Benchmark for Cs2GeF6 (Fm-3m)

Density: measured: 4.1 g/cm³ (298 K) | calculated: r²SCAN 4.15 g/cm³; HSE 3.95 g/cm³; PBE0 3.96 g/cm³; r2SCAN+rVV10 4.33 g/cm³; GGA-PBEsol 4.197 g/cm³; GGA-PBE 3.879 g/cm³
Lattice constant a: measured: 8.99 Å (K2PtCl6 type) | calculated: GGA-PBEsol 8.926 Å; GGA-PBE 9.179 Å; r²SCAN 8.958 Å
Highest zone-center phonon (calculated without LO-TO splitting): measured: 614 cm⁻¹ (powder, Raman) | calculated: HSE 604 cm⁻¹; PET-MAD-S 1.6+D3(BJ) (machine-learned potential) 585.8 cm⁻¹; GGA-PBE 550.1 cm⁻¹; GGA-PBEsol 570.6 cm⁻¹; r²SCAN 598 cm⁻¹
Volume: measured: 20.18 Å³/atom (diffraction) | calculated: SevenNet-0 (machine-learned potential) 21.62 Å³/atom; PET-MAD-S 1.6+D3(BJ) (machine-learned potential) 19.66 Å³/atom; PBE0 21.08 Å³/atom; r2SCAN+D3(BJ) 19.74 Å³/atom; HSE 21.13 Å³/atom; DFT-LDA 17.96 Å³/atom; PET-MAD-S 1.6 (machine-learned potential) 20.09 Å³/atom; r²SCAN 20.09 Å³/atom; GGA-PBE 21.48 Å³/atom; r2SCAN+rVV10 19.3 Å³/atom; PBE+D3 20.48 Å³/atom; PBE+D3(BJ) 20.83 Å³/atom; SevenNet-l3i5 (machine-learned potential) 21.52 Å³/atom; GGA-PBEsol 19.86 Å³/atom